First-principles data

Calculations on HfTeSe (C2/m) with rVV10 yield an electronic density of states near the Fermi level (within about 0.2 eV) of 0.118 states/eV per atom.
Calculations on Si₂Se₃ (R3̄m) with HSE (remark: doubtful: it includes the strain energy of another functional's geometry) yield a formation energy per atom of -0.2 eV atom⁻¹.
Calculations on MgNi₂O₃ (C2/m) with optPBE-vdW (remark: doubtful) yield a hole conductivity effective mass (directional harmonic mean) of 1.575 m₀.
Calculations on Ga3Al2P2Sb3 (R3m) (-0.5% biaxial strain in the (0001) plane) with SCAN yield a calculated bandgap of 0.5 eV.
Experiment gives GeI2 (P-3m1) a band gap of 2.59 eV (optical measurement). Calculations on CdI2-type germanium(II) iodide with r²SCAN+rVV10 yield a calculated smallest valence-to-conduction band gap at the same k-point of 2.212 eV.
With SevenNet-l3i5 (machine-learned potential), we obtain for W₄GeSi₇ (Pmm2) an average volume per atom of 14 A^3/atom.
With HSE, we obtain for Ga₄Sn₂TeS (I4̄) a calculated bandgap of 0.5 eV.
With revTPSS, we obtain for MoNi₄ (I4/m) ((001) plane strained biaxially by +3%, remaining dimensions unchanged) an electronic density of states near the Fermi level (within about 0.2 eV) of 1.083 states/eV per atom.
With r²SCAN, we obtain for MgZn₅Te₆ (P3m1) a density of 5.256 g cm⁻³, an average nearest-neighbor distance of 2.657 Å, an a of 4.356 Å, a lattice constant c of 21.48 Å and a ⟨dNN⟩ (Te site, 4-fold coordination) of 2.674 Å.
Calculations on Ti₅Cr (P4/mmm) with GGA-PBEsol yield a single-crystal elastic constant C33 of 147.4 GPa, a single-crystal elastic constant C44 of 22.16 GPa, a Poisson's ratio νH in the Hill approximation of 0.393, a speed of sound (longitudinal, polycrystalline) of 5.639 km s⁻¹, a polycrystalline shear wave velocity of 2.369 km s⁻¹ and a θD from elastic constants of 319.0 K.
Calculations on BaCF (C2/m) with GGA-PBEsol yield a softest optical mode frequency at q = 0 (negative if unstable) of 54.20 cm^-1, a mean electronic dielectric constant ε∞ of 3.006 and a directionally averaged long-wavelength refractive index of 1.734.
With GGA-PBEsol, we obtain for InSH (P6̄m2) (at the lattice parameters of LaSH) an electronic density of states near the Fermi level (within about 0.2 eV) of 0.456 states/eV per atom and an average electron speed at the Fermi level of 4.841 10⁵ m/s.
With DFT-LDA, we obtain for MgPtAgIn (F4̄3m) (at the lattice parameters of MgPtCuIn) an electronic density of states near the Fermi level (within about 0.2 eV) of 0.270 states/eV per atom and an average electron speed at the Fermi level of 12.16 10⁵ m/s.
With r²SCAN+D3(BJ)-ATM, we obtain for WReS₃Te (P3m1) a formation energy per atom of -0.5 eV atom⁻¹.
Calculations on RbLi₂SbBr₆ (R3̄) ((0001) plane strained biaxially by +0.8%) with HSE yield a calculated smallest valence-to-conduction band gap at the same k-point of 3.719 eV, a strain energy of 0.434 meV/atom and an average in-plane normal stress (+ tensile, − compressive) of 0.244 GPa.
With PET-OMat-S (machine-learned potential), we obtain for Fe₂Ni₂Al (R3̄m) an average volume per atom of 12 A^3/atom.
With HSE, we obtain for oxide argyrodite Li₆PO₅Br an average volume per atom of 11 A^3/atom.
With HSE, we obtain for PdIn (R3̄m) an electronic density of states near the Fermi level (within about 0.4 eV) of 0.272 states/eV per atom.
Calculations on Sc₃Ni₂Ga (P4/mmm) with GGA-PBEsol yield an in-plane ρ0 × λ (⊥ c) of 9.183 10⁻¹⁶ Ω m², a ρ0λ along c of 13.26 10⁻¹⁶ Ω m², a Poisson's ratio νH in the Hill approximation of 0.299, a speed of sound (longitudinal, polycrystalline) of 5.592 km s⁻¹, a polycrystalline shear wave velocity of 2.994 km s⁻¹ and a θD from elastic constants of 393.1 K.
Calculations on AuCuZn₄ (C2/m) with PET-OMat-S (machine-learned potential) yield a softest optical mode frequency at q = 0 (negative if unstable) of 57.37 cm^-1.
Calculations on LuCu₂O₄ (I4₁/a) with GGA-PBEsol yield an average volume per atom of 10 A^3/atom.
With rVV10, we obtain for HfSnSe₃Te (P3m1) an a of 3.909 Å, a lattice constant c of 12.66 Å, a density of 6.561 g cm⁻³ and an average nearest-neighbor distance of 2.777 Å.
With HSE, we obtain for Ti4PtAg (P4/mmm) an average volume per atom of 17 A^3/atom.
Calculations on NbS (P-6m2) with GGA-PBEsol yield an electronic density of states near the Fermi level (within about 0.2 eV) of 0.594 states/eV per atom, an average electron speed at the Fermi level of 5.852 10⁵ m/s, a Drude plasma energy ħω_p averaged over directions of 6.217 eV, a Drude ħω_p (ab-plane component) of 5.625 eV, a free-carrier plasma energy in the c direction of 7.257 eV and an orientation-averaged ρλ product of 7.957 10⁻¹⁶ Ω m².
Calculations on CdHgZnS₃ (Imm2) with TASK yield an electron band mass of 0.19 m₀.
With HISS, we obtain for La₂RuPtSi₆ (Amm2) an average volume per atom of 18 A^3/atom.
With HSE, we obtain for Be₄CdTe₅ (I4̄m2) (uniaxially strained by +0.8% along [001]) (remark: doubtful: the k-points may have missed a band edge, or a crossing of bands) a calculated bandgap of 2.5 eV.
Calculations on Mg₃Sc₃Au₂ (P6̄2m) with PET-OMat-S (machine-learned potential) yield a G_VRH of 27.30 GPa, a VRH-averaged elastic modulus E of 72.06 GPa, a single-crystal elastic constant C11 of 100.8 GPa, a single-crystal elastic constant C12 of 56.20 GPa, a single-crystal elastic constant C13 of 48.91 GPa and a single-crystal elastic constant C33 of 92.75 GPa.
With HSE03, we obtain for Cu₂IrMg (P4/mmm) (remark: without LO-TO splitting) a maximum zone-center phonon frequency (no LO-TO splitting) of 315 cm^-1.
With r²SCAN+D3(BJ), we obtain for Zn₂BiSbO₆ (R3̄) a softest optical mode frequency at q = 0 (negative if unstable) of -30.75 cm^-1, a mean electronic dielectric constant ε∞ of 4.660, a directionally averaged long-wavelength refractive index of 2.159 and a refractive index difference ne − no of 0.080.
With r²SCAN, we obtain for K4ZnBi2 (R-3m) (remark: doubtful) a static dielectric constant κ of 8.
Calculations on V₂W (I4/mmm) with rev-vdW-DF2 yield an average volume per atom of 14 A^3/atom.